First-principles data

At the HSE06 hybrid DFT level, RhPt<sub>3</sub>Ca<sub>2</sub> in R-3m shows a C<sub>33</sub> of 253.3 GPa, a C<sub>44</sub> of 64.73 GPa, a ν<sub>VRH</sub> of 0.287, a polycrystalline longitudinal sound velocity of 4.538 km/s, a polycrystalline shear wave velocity of 2.481 km/s and a θ<sub>D</sub> from the mean sound velocity of 312.4 K. At the vdW-DF2 level, Mo<sub>2</sub>CSi in Imm2 shows an average volume per atom of 12.9 Å³ per atom. According to HSE06 hybrid DFT, LaFe2SiP in I4mm has an E<sub>form</sub> of -0.37 eV per atom. According to DFT (PBEsol), Al<sub>4</sub>InAs<sub>4</sub>Sb in Imm2 (remark: doubtful) has an orientationally averaged electronic relative permittivity ε<sub>r</sub>,∞ of 11.00, a mean κ<sub>lat</sub> (T = 300 K) of 18.64 W/(m·K), an orientation-averaged phonon thermal conductivity at 300 K for isotopically pure material of 18.72 W/(m·K) and a polarization-averaged long-wavelength refractive index of 3.316. At the DFT (PBEsol) level, PdRb<sub>2</sub>H<sub>6</sub> in Fm-3m (+1.6% uniaxial deformation along [110], cell otherwise fixed) shows a total energy per atom referenced to zero strain of 0.324 meV/atom and a stress along the uniaxial loading direction (positive for tension) of 0.382 GPa. At the DFT-LDA level, PdSrO<sub>3</sub> in Cmcm shows an electron effective mass of 1.22 m₀. In experiments on unstrained Ru (P63/mmc), the volume is 13.55 Å³/atom (diffraction). At the DFT-LDA level, hcp Ru in P6<sub>3</sub>/mmc (-1.5% strain applied along the [0001] axis) shows an average volume per atom of 13.0 Å³ per atom. According to SOGGA, IrPtCu2Al4 in P3m1 has an average volume per atom of 14.4 Å³ per atom. According to r2SCAN meta-GGA, BeHg<sub>6</sub>S<sub>2</sub>Se<sub>5</sub> in R3m has a softest optical mode frequency at q = 0 (negative if unstable) of 13.05 1/cm. At the DFT-LDA level, Y<sub>2</sub>S<sub>3</sub> in P-3m1 shows a softest optical mode frequency at q = 0 (negative if unstable) of 95.43 1/cm. According to DFT-LDA, AuHf<sub>4</sub>SiC<sub>2</sub> in P-6m2 has an average volume per atom of 15.3 Å³ per atom. According to MACE-MPA-0 (machine-learned potential), CuRh<sub>2</sub>Ta in Pmmm has a bulk modulus B<sub>0</sub> of 219 GPa. At the DFT (PBEsol) level, ZnPtMg<sub>2</sub> in P4/mmm shows an E<sub>form</sub> of -0.47 eV per atom. At the HSE06 hybrid DFT level, Sr3Mg2Cu2As4 in P-3m1 shows an average volume per atom of 23.6 Å³ per atom. At the CHGNet 0.3.0 (machine-learned potential) level, VBiPbO<sub>5</sub> in P-1 (under an applied pressure of 2.5 GPa) shows an average volume per atom of 15.6 Å³ per atom. According to BLYP, ordered Mg<sub>0.75</sub>Cd<sub>0.125</sub>Zn<sub>0.125</sub> in I4/mmm has an E<sub>form</sub> of -0.05 eV per atom. At the DD-r²SCANH level, Cs2MgSiTe4 in I-42m shows a computed band-gap energy of 2.94 eV. According to r²SCAN+D3(BJ), AlIn<sub>3</sub>P<sub>2</sub>As<sub>2</sub> in Amm2 (+1% strain applied along the [001] axis) has a total energy per atom referenced to zero strain of 0.492 meV/atom and a stress along the uniaxial loading direction (positive for tension) of 0.631 GPa. At the PET-OMat-S (machine-learned potential) level, V4AuC2P in P-6m2 shows an E<sub>form</sub> of -0.57 eV per atom. According to r²SCAN-L, L12 AlTi<sub>3</sub> in Pm-3m (remark: doubtful) has a Fermi velocity averaged over the Fermi surface of 1.677 10⁵ m/s. At the SCAN+rVV10 level, CsH<sub>2</sub>I in Pmmn (remark: doubtful) shows a hole effective mass (harmonic mean over directions) of 1.654 m₀. At the r2SCAN meta-GGA level, YbTl<sub>2</sub>Cl<sub>4</sub> in I4/mmm (in the Cs<sub>2</sub>YbCl<sub>4</sub> lattice) shows a softest optical mode frequency at q = 0 (negative if unstable) of -37.93 1/cm. According to HSE06 hybrid DFT, Pd<sub>9</sub>VTa<sub>2</sub> in P-3m1 has an E<sub>form</sub> of -0.54 eV per atom. At the DFT-LDA level, Co<sub>4</sub>S<sub>3</sub>OCl<sub>4</sub> in P3m1 (in the Ir<sub>4</sub>S<sub>3</sub>OCl<sub>4</sub> lattice) shows a largest on-site spin moment of 0.000 μ_B. At the r2SCAN meta-GGA level, PtCuPd<sub>4</sub>Fe<sub>2</sub> in Cmmm (under an applied pressure of 4 GPa) shows a DOS near E<sub>F</sub> (about ±0.2 eV) of 0.500 states/eV per atom, a spin polarization near the Fermi level of -37.34 % and a largest on-site spin moment of 3.521 μ_B. When unstrained GaAgS2 (I-42d) is measured, the band gap is 2.7 eV. At the DD-r²SCANH level, tetragonal GaAgS<sub>2</sub> (ε<sub>biax</sub> = -4.5% in the (001) plane, all other strains zero) shows a computed E<sub>g</sub> (direct) of 2.885 eV. At the r2SCAN meta-GGA level, ZrTiAg2Cu2In2 in P-4m2 shows a computed band-gap energy of 0.00 eV. At the r2SCAN meta-GGA level, LuAcNa<sub>2</sub>S<sub>4</sub> in P2/m (in the Na<sub>2</sub>AcLuSe<sub>4</sub> lattice) (remark: without LO-TO splitting) shows a maximum zone-center phonon frequency (no LO-TO splitting) of 256 1/cm. According to DFT (PBEsol), Co<sub>5</sub>Mo in Cmmm (remark: without LO-TO splitting) has a maximum zone-center phonon frequency (no LO-TO splitting) of 272 1/cm. At the SOGGA level, Sr<sub>4</sub>Ag<sub>3</sub>LiAs<sub>4</sub> in I-42m shows an E<sub>form</sub> of -0.78 eV per atom. According to PET-OMAD-S (machine-learned potential), VWTaC<sub>3</sub> in R3 has an E<sub>form</sub> of -0.26 eV per atom. At the DFT (PBEsol) level, Pt<sub>5</sub>Mn in Cmmm (-2% biaxial strain parallel to (010)) shows a computed band-gap energy of 0.00 eV.